Calculated properties

At the r2SCAN+rVV10 level, the (10-11) face of Ba1 Br6 Ca2 in P-31m, no. 162 (remark: about 0.7 eV more on a face of like energy) shows an electron affinity χ from a semilocal functional of 2.06 eV and an ionisation energy I at the semilocal level of 7.42 eV.

At the DFT (r2SCAN) level, MnRuBe4 in F-43m shows a G-modulus of 151 GPa and a Young's modulus of 352 GPa.

At the DFT (r2SCAN) level, S2 Se1 Y4 in R-3m, no. 166 shows a magnetic moment per atom of 0.00 μ_B/atom.

According to DFT (r2SCAN), Pt3Cd2Ge in R-3m has a ΔHf of -0.42 eV per atom.

According to hybrid DFT (HSE06), YAgO2 in P63/mmc has a ΔHf of -2.37 eV per atom.

At the the study of adsorption in HSE06+D4 (starting from r2SCAN's structures) level, the (10-17) face of As2 Cu4 Sr1 in R-3m, no. 166 shows a HSE06-D4 Ead of H of -0.70 eV, a CO adsorption energy (HSE06+D4) of -0.99 eV and a difference in adsorption energies (H minus CO) at the HSE06-D4 level of 0.29 eV.

According to HSEsol, SiCH4Br in Pbca, no. 61 has a mean atomic volume of 14.8 Å³/atom. When SiCH4Br (Pbca) is measured, the volume is 14.41 Å³/atom (195 K, diffraction).

According to DFT (r2SCAN), Pd2Au5Zn in P4mm has a mean atomic volume of 16.4 Å³/atom.